Co9P (P4/m) / PBE / computed electronic band gap 0.0 eV
Cl4CsOU (P4/m) / r2SCAN / bulk elastic modulus 20 GPa
Ba2O4Tc (C2/m) / HSE06 / formation enthalpy -2.1 eV per atom
lead hydroxyiodide (Pnma) / r²SCAN+rVV10 / formation enthalpy -1.1 eV per atom
tin monoxide (Pca21) / optB86b-vdW / formation enthalpy -1.4 eV per atom [experimental value: SnO (P4/nmm): formation enthalpy = -286.2 kJ/mol (298 K)]
tetragonal potassium azide / r²SCAN+rVV10 / volume 16 Å³ per atom [experimental value: volume = 16.62 Å³/atom (diffraction)]
marcasite FeS2 (Pnnm) / HSE06 / computed electronic band gap 2.2 eV
GeNi3S2Tl (R-3m) / r²SCAN+rVV10 / formation enthalpy -0.3 eV per atom
Li4Mg4Ge3 (P-3m1) / r2SCAN / net spin moment 0.0 μB per atom
PdTeS (Pca21) / r²SCAN+rVV10 / energy cost of exfoliation per unit area (ΔE_exf) 26.9 meV/Å²
K2O4TlY (P2/m) / r2SCAN (remark: the crystal is unstable) / energy cost of O2 loss 2.40 eV per molecule
Li2Mn(O2)(PO4) (P42/m) / r²SCAN+U / largest atomic magnetic moment 3.48 Bohr magnetons / saturation magnetisation μ_0M_s 0.00 T / energy change from FM to the most stable non-FM ordering -18 meV per magnetic atom
ordered Na2.5Li0.5Sb (Pmmn) / DD-RSH-CAM with spin-orbit coupling / computed electronic band gap 1.3 eV
Cu2Nd2O5 (Pbam) / r²SCAN linear response, Monte Carlo / Néel temperature from linear-response theory 249 K
HfO6Ta2V (P-1) / PBE / formation enthalpy -2.6 eV per atom
ScRh3B (Pm-3m) / r2SCAN / volume 14 Å³ per atom [experimental value: volume = 13.56 Å³/atom (diffraction)]
CuF6V (P-1) / r²SCAN+U / D_calc 3.91 g/cc / energy relative to the most stable decomposition products -25 meV atom⁻¹
BeGa2Te4 (I-4) / r2SCAN / formation enthalpy -0.4 eV per atom
Hf6OsSb2 (P-62m) / r2SCAN / volume 21 Å³ per atom
Tl2ZnTe4 (I-42d) / r²SCAN+rVV10 / net spin moment 0.0 μB per atom
OsSiSr (P4/nmm) / r²SCAN+rVV10 / formation enthalpy -0.4 eV per atom
KNZn (P63/mmc) / r²SCAN+rVV10 / volume 16 Å³ per atom
spinel Sc2Se4Zn, compare: mixture / RPBE / RPBE band gap 0.28 eV [experimental value: band gap = 1.35 eV (powder, diffuse reflectance)]
CsOTe2Ti2 (P4/mmm) / a learned potential, at 300 K with vibrations, on a structure that the potential relaxed and DFT didn't / volume at 300 K from a machine-learned potential including vibrational effects 24.86 Å³ per atom